Al2Si2O7 (P21/c) by MACE-MPA-0 (machine-learned potential) -> average volume per atom 11 Å³/atom
Pd2B (P63/mmc) by r2SCAN -> average volume per atom 12 Å³/atom [experimental value: Pd2B (Pnnm): volume 12.47 Å³/atom (diffraction)]
RbGeO (I4/mmm), at 2 GPa by r2SCAN -> a-axis lattice constant 3.895 angstrom, c-axis lattice parameter 19.26 angstrom, density 3.957 g/cc, avg. NN distance rNN 2.108 angstrom, smallest first-neighbour distance of germanium 1.765 angstrom, maximum distance from Ge to its first-shell neighbors 1.765 angstrom
W2Zr3C5 (R-3m) by PBEsol -> ΔEf -0.5 eV atom⁻¹
PbClI (Pnma) by optB88-vdW -> electron band mass 0.39 m_0
Li5HF4 (C2/m) by r2SCAN -> average Li-site bond length (6 nearest neighbors) 1.992 angstrom
Pt2Ag3 (I4/mmm) by PBEsol -> density 14.96 g/cc, avg. NN distance rNN 2.781 angstrom, a-axis lattice constant 2.781 angstrom, c-axis lattice parameter 20.48 angstrom, average Ag-site bond length (12 nearest neighbors) 2.824 angstrom
Ba2YAgO4 (P4/mmm) by SevenNet-0 (machine-learned potential) (remark: without LO-TO splitting) -> ω_max(Γ) 559 1/cm